Computed values

Q: What does r2SCAN give for Ag2 Be1 Ge1 O4 (I-4, no. 82)?
A: The ε_inf is 4.34, the ε_ionic is 6.06, the refraction index is 2.08, the n_max − n_min is 0.036, the electronic zero-frequency reflectivity R(0) is 0.123 and the electronic polarizability αe is 11.8 Å³ per formula unit.

Q: What does r2SCAN give for O6 Ti1 Zr2 (P4₂/mnm, no. 136)?
A: The ε_inf is 5.34, the ε_ionic is 73.0, the refraction index is 2.31, the n_max − n_min is 0.138, the electronic zero-frequency reflectivity R(0) is 0.157 and the electronic polarizability αe is 15.3 Å³ per formula unit.

Task: estimate the r2SCAN result for SmBi2O4Br (P4/mmm).
Answer: ε_inf 5.42, ε_ionic 21.0, refraction index 2.33, n_max − n_min 0.180, electronic zero-frequency reflectivity R(0) 0.159 and electronic polarizability αe 20.3 Å³ per formula unit

Task: estimate the HSE06 result for alpha-tellurium dioxide (P4₁2₁2, no. 92).
Answer: ε_inf 4.72, refraction index 2.17, n_max − n_min 0.129, electronic zero-frequency reflectivity R(0) 0.137 and electronic polarizability αe 5.98 Å³ per formula unit
When it is measured, the electronic permittivity is 5.38 (alpha, tetragonal paratellurite, single crystal, along c, 300 K, FT-IR reflectance), the refractive index is 2.26 (at 633 nm) and the size of the birefringence is 0.16 (paratellurite, single crystal, at 589 nm).

Task: estimate the HSE06 result for Mn2Zr3Se8 (C2/m).
Answer: ε_inf 9.06, refraction index 3.01, n_max − n_min 0.274, electronic zero-frequency reflectivity R(0) 0.251 and electronic polarizability αe 55.0 Å³ per formula unit

Q: What does r2SCAN give for ScGaO3 (C2/c)?
A: The ε_inf is 3.86, the ε_ionic is 8.77, the refraction index is 1.97, the n_max − n_min is 0.077, the electronic zero-frequency reflectivity R(0) is 0.106 and the electronic polarizability αe is 6.85 Å³ per formula unit.

Task: estimate the r2SCAN result for tristrontium tungstate (C2/m, no. 12).
Answer: ε_inf 3.92, ε_ionic 24.4, refraction index 1.98, n_max − n_min 0.015, electronic zero-frequency reflectivity R(0) 0.108 and electronic polarizability αe 17.5 Å³ per formula unit

Q: What does HSE06 give for Bi1 Mg2 Sb1 Sr1 (P3m1, no. 156)?
A: The ε_inf is 9.42, the refraction index is 3.07, the n_max − n_min is 0.007, the electronic zero-frequency reflectivity R(0) is 0.258 and the electronic polarizability αe is 27.1 Å³ per formula unit.

Task: estimate the HSE06 result for zinc phosphorus trisulfide (C2/m, no. 12).
Answer: ε_inf 5.71, refraction index 2.39, n_max − n_min 0.504, electronic zero-frequency reflectivity R(0) 0.168 and electronic polarizability αe 28.9 Å³ per formula unit

Task: estimate the r²SCAN+U and HSE06 result for AgNiGaF6 (P-31c).
Answer: ε_inf 2.26, ε_ionic 3.18, refraction index 1.50, n_max − n_min 0.033, electronic zero-frequency reflectivity R(0) 0.040 and electronic polarizability αe 8.57 Å³ per formula unit

Task: estimate the r²SCAN and r²SCAN+rVV10 result for Ba2La2Se5 (Cmce).
Answer: ε_inf 6.48, ε_ionic 10.7, refraction index 2.55, n_max − n_min 0.120, electronic zero-frequency reflectivity R(0) 0.190 and electronic polarizability αe 41.9 Å³ per formula unit

Task: estimate the HSE06 result for C3 Cs2 O9 Sr2 (I2₁3, no. 199).
Answer: ε_inf 2.57, refraction index 1.60, n_max − n_min 0.000, electronic zero-frequency reflectivity R(0) 0.054 and electronic polarizability αe 20.9 Å³ per formula unit

Q: What does HSE06 give for Ag1 F4 In1 (Cmmm, no. 65)?
A: The ε_inf is 2.33, the refraction index is 1.53, the n_max − n_min is 0.073, the electronic zero-frequency reflectivity R(0) is 0.043 and the electronic polarizability αe is 7.08 Å³ per formula unit.

Task: estimate the HSE06 result for Gd2 O4 Zn1 (C2/m, no. 12).
Answer: ε_inf 3.69, refraction index 1.92, n_max − n_min 0.050, electronic zero-frequency reflectivity R(0) 0.100 and electronic polarizability αe 11.6 Å³ per formula unit

Task: estimate the HSE06 result for K₂C₂O₄·H₂O (C2/c, no. 15).
Answer: ε_inf 2.22, refraction index 1.49, n_max − n_min 0.110, electronic zero-frequency reflectivity R(0) 0.039 and electronic polarizability αe 9.61 Å³ per formula unit

Task: estimate the HSE06 result for O4 V2 Zn1 (Cm, no. 8).
Answer: ε_inf 4.67, refraction index 2.16, n_max − n_min 0.094, electronic zero-frequency reflectivity R(0) 0.135 and electronic polarizability αe 9.84 Å³ per formula unit

Q: What does HSE06 give for Co3 Mn1 Se4 (P-43m, no. 215)?
A: The ε_inf is 7.05, the refraction index is 2.65, the n_max − n_min is 0.000, the electronic zero-frequency reflectivity R(0) is 0.205 and the electronic polarizability αe is 27.4 Å³ per formula unit.

Task: estimate the HSE06 result for Ca4 S1 Te3 (P2/c, no. 13).
Answer: ε_inf 5.48, refraction index 2.34, n_max − n_min 0.005, electronic zero-frequency reflectivity R(0) 0.161 and electronic polarizability αe 33.9 Å³ per formula unit

Task: estimate the r²SCAN and HSE06 result for lanthanum ytterbium oxide (Pnma, no. 62).
Answer: ε_inf 4.08, ε_ionic 25.6, refraction index 2.02, n_max − n_min 0.052, electronic zero-frequency reflectivity R(0) 0.114 and electronic polarizability αe 8.93 Å³ per formula unit

Task: estimate the HSE06 result for Ga4Se3S (P63mc).
Answer: ε_inf 6.38, refraction index 2.53, n_max − n_min 0.338, electronic zero-frequency reflectivity R(0) 0.187 and electronic polarizability αe 29.2 Å³ per formula unit
Measurements on Ga4Se3S (alloy, P-6m2) find a refractive index of 2.78 (in the basal plane, 300 K, near-normal reflectance).

Task: estimate the HSE06 result for Cs2 F6 Tl1 V1 (R-3m, no. 166).
Answer: ε_inf 2.56, refraction index 1.60, n_max − n_min 0.002, electronic zero-frequency reflectivity R(0) 0.053 and electronic polarizability αe 16.1 Å³ per formula unit

Q: What does HSE06 give for Ca2 P2 Sr1 (P-3m1, no. 164)?
A: The ε_inf is 5.91, the refraction index is 2.43, the n_max − n_min is 0.065, the electronic zero-frequency reflectivity R(0) is 0.174 and the electronic polarizability αe is 21.0 Å³ per formula unit.

Task: estimate the r²SCAN+U and PBEsol+U result for Ca3Mn2Si3O12 (I41/a).
Answer: ε_inf 4.18, ε_ionic 6.16, refraction index 2.04, n_max − n_min 0.022, electronic zero-frequency reflectivity R(0) 0.118 and electronic polarizability αe 27.0 Å³ per formula unit

Task: estimate the r2SCAN result for Ba1 F6 Sn2 (C2/c, no. 15).
Answer: ε_inf 2.86, ε_ionic 11.8, refraction index 1.69, n_max − n_min 0.069, electronic zero-frequency reflectivity R(0) 0.066 and electronic polarizability αe 15.1 Å³ per formula unit

Task: estimate the r2SCAN result for Al1 O12 P2 S1 Ta1 (Cc, no. 9).
Answer: ε_inf 2.82, ε_ionic 5.32, refraction index 1.68, n_max − n_min 0.042, electronic zero-frequency reflectivity R(0) 0.064 and electronic polarizability αe 20.3 Å³ per formula unit

Q: What does r2SCAN give for Ca2 Cu1 O3 Sc1 Se1 (P4/nmm, no. 129) (remark: has imaginary modes)?
A: The ε_inf is 5.22, the refraction index is 2.28, the n_max − n_min is 0.113, the electronic zero-frequency reflectivity R(0) is 0.153, the electronic polarizability αe is 16.8 Å³ per formula unit and the largest ωLO among the polar modes is 775 cm^-1.

Q: What does r2SCAN give for La1 Mg2 N4 V1 (Pmn2₁, no. 31)?
A: The ε_inf is 5.92, the ε_ionic is 9.01, the refraction index is 2.43, the n_max − n_min is 0.185, the electronic zero-frequency reflectivity R(0) is 0.174 and the electronic polarizability αe is 16.6 Å³ per formula unit.

Q: What does r²SCAN and r²SCAN+rVV10 give for Ba1 Cu2 Te2 (Pnma, no. 62)?
A: The ε_inf is 10.5, the ε_ionic is 5.71, the refraction index is 3.23, the n_max − n_min is 0.210, the electronic zero-frequency reflectivity R(0) is 0.278 and the electronic polarizability αe is 23.0 Å³ per formula unit.

Task: estimate the r²SCAN+U and HSE06 result for Cd1 Mo1 O6 P1 (P2₁/c, no. 14).
Answer: ε_inf 3.50, ε_ionic 6.52, refraction index 1.87, n_max − n_min 0.050, electronic zero-frequency reflectivity R(0) 0.092 and electronic polarizability αe 12.6 Å³ per formula unit

Task: estimate the HSE06 result for Ag1 As3 O8 (C2/m, no. 12).
Answer: ε_inf 3.31, refraction index 1.82, n_max − n_min 0.108, electronic zero-frequency reflectivity R(0) 0.084 and electronic polarizability αe 16.4 Å³ per formula unit

Task: estimate the HSE06 result for In1 Mg1 S4 Ti1 (Imma, no. 74).
Answer: ε_inf 6.00, refraction index 2.45, n_max − n_min 0.107, electronic zero-frequency reflectivity R(0) 0.177 and electronic polarizability αe 22.3 Å³ per formula unit

Task: estimate the r²SCAN+U+rVV10 and HSE06 result for Fe1 I4 Rb2 (P2₁, no. 4).
Answer: ε_inf 3.24, ε_ionic 4.31, refraction index 1.80, n_max − n_min 0.015, electronic zero-frequency reflectivity R(0) 0.082 and electronic polarizability αe 30.7 Å³ per formula unit